{"compound": "manganese germanium phosphide chalcopyrite", "method": "optB88-vdW", "remark": "in its own antiferromagnetic order", "net moment [μB per atom]": 0.00}
{"compound": "L12 Zr3Al", "method": "GGA-PBE", "net moment [μB per atom]": 0.00}
{"compound": "tetragonal iron hemiboride", "space_group": "I4/mcm", "experiment": "saturation moment per atom = 1.27 μB (extrapolated to 0 K)", "method": "B3LYP", "net moment [μB per atom]": 1.64}
{"compound": "spinel LiTi2O4", "space_group": "Fd-3m", "method": "rVV10", "net moment [μB per atom]": 0.00}
{"compound": "mercury chromium selenide", "space_group": "Fd-3m", "experiment": "saturation moment per atom = 0.8 μB (spinel)", "method": "HSE", "net moment [μB per atom]": 0.86}
{"compound": "Mo3 Ni2 O8", "space_group": "P6_3mc", "method": "PBE+U", "net moment [μB per atom]": 0.00}
{"compound": "Mn2O3", "space_group": "Pbca", "method": "PBE0", "remark": "in its own antiferromagnetic order", "net moment [μB per atom]": 0.00}
{"compound": "Magnéli phase V5O9", "space_group": "P-1", "method": "revPBE", "net moment [μB per atom]": 0.50}
{"compound": "2-manganese tetraphosphide", "method": "RPBE", "net moment [μB per atom]": 0.00}
{"compound": "C1b MnPtSn", "experiment": "net moment = 1.14 μB/atom", "method": "RPBE", "net moment [μB per atom]": 1.27}
{"compound": "cubic perovskite thallium manganese trichloride", "method": "LAK", "remark": "in its own antiferromagnetic order", "net moment [μB per atom]": 0.00}
{"compound": "L21-Ni2TiAl", "method": "MS2", "remark": "in its own antiferromagnetic order", "net moment [μB per atom]": 0.00}
{"compound": "mercury thiochromite", "space_group": "Fd-3m", "experiment": "saturation moment per atom = 0.78 μB (spinel, in a saturating field, metamagnetic, spiral order in zero field)", "method": "r2SCANh", "net moment [μB per atom]": 0.86}
{"compound": "Fe2SiO4", "space_group": "Pnma", "method": "r2SCAN+D3", "remark": "D3 may have made this false; in its own antiferromagnetic order", "net moment [μB per atom]": 0.00}
{"compound": "GdVO4", "space_group": "I41/amd", "method": "r²SCAN", "remark": "in its own antiferromagnetic order", "net moment [μB per atom]": 0.00}
{"compound": "BaEu2ZnO5", "space_group": "Pnma", "method": "r2SCAN+rVV10", "net moment [μB per atom]": 1.33}
{"compound": "cementite (triiron carbide)", "space_group": "Pnma", "experiment": "saturation moment per atom = 1.2 μB (cementite, 291 K, average per Fe atom at 18 C)", "method": "B3LYP", "net moment [μB per atom]": 2.02}
{"compound": "garnet-type Co3Al2Si3O12", "method": "r2SCAN0", "remark": "in its own antiferromagnetic order", "net moment [μB per atom]": 0.00}
{"compound": "B27 iron monoboride", "experiment": "saturation moment per atom = 0.56 μB (FeB type, bulk magnetic measurements)", "method": "optB88-vdW", "net moment [μB per atom]": 0.58}
{"compound": "Fe1 O4 Sb2", "space_group": "P4_2/mbc", "method": "HSEsol", "remark": "in its own antiferromagnetic order", "net moment [μB per atom]": 0.00}
{"compound": "Cr2GaC", "space_group": "P63/mmc", "method": "vdW-DF2", "remark": "in its own antiferromagnetic order", "net moment [μB per atom]": 0.00}
{"compound": "inverse spinel diiron nickel tetraoxide", "space_group": "Imma", "experiment": "NiFe2O4 (inverse spinel, Fd-3m): saturation moment per atom = 0.329 μB (extrapolated to 0 K)", "method": "B3LYP", "net moment [μB per atom]": 0.29}
{"compound": "EuWO4", "space_group": "I41/a", "method": "BLYP", "net moment [μB per atom]": 1.17}
{"compound": "Ni3Sn-type Sc3In", "experiment": "saturation moment per atom = 0.03 μB", "method": "BEEF-vdW", "net moment [μB per atom]": 0.42}
{"compound": "Br2 Cu1 O2 Sr2", "space_group": "I4/mmm", "method": "r2SCAN+D3", "remark": "in its own antiferromagnetic order", "net moment [μB per atom]": 0.00}
{"compound": "Ge2 Mn1 Na2 Se6", "space_group": "I4/mcm", "method": "RPBE", "remark": "in its own antiferromagnetic order", "net moment [μB per atom]": 0.00}
{"compound": "TiAl3-type VPt3", "experiment": "saturation moment per atom = 0.025 μB (4.2 K, high-field magnetization to 150 kOe)", "method": "HSE06+D3", "net moment [μB per atom]": 0.29}
{"compound": "triiron silicide", "space_group": "Fm-3m", "experiment": "saturation moment per atom = 1.21 μB (D0_3 (AlFe3 type), 6.5 K)", "method": "r2SCAN+D4", "net moment [μB per atom]": 1.62}
{"compound": "vanadium oxymonochloride", "space_group": "Pmmn", "method": "PBE+D3", "remark": "in its own antiferromagnetic order", "net moment [μB per atom]": 0.00}
{"compound": "C15 GdAl2", "experiment": "saturation moment per atom = 2.33 μB (C15)", "method": "r²SCAN", "net moment [μB per atom]": 2.52}
{"compound": "hexagonal CrH", "space_group": "P63/mmc", "method": "revPBE", "net moment [μB per atom]": 0.00}
{"compound": "IrO2", "space_group": "P42/mnm", "method": "SCAN", "remark": "in its own antiferromagnetic order", "net moment [μB per atom]": 0.00}